Calculated properties

* rhombohedral NdPrTe2 [R-3m]: the Hubbard-I limit (on PBEsol, with multiplets scaled to measurement) f-ion oxidation state (Hubbard-I) 3, Hubbard-I charge-transfer energy ΔCT (filled bands → f shell) 1.2 eV
* tetragonal Tm3As2S3 [I4/mmm]: the Hubbard-I limit (on PBEsol, with multiplets scaled to measurement) f-ion oxidation state (Hubbard-I) 3, Hubbard-I charge-transfer energy ΔCT (filled bands → f shell) 2.9 eV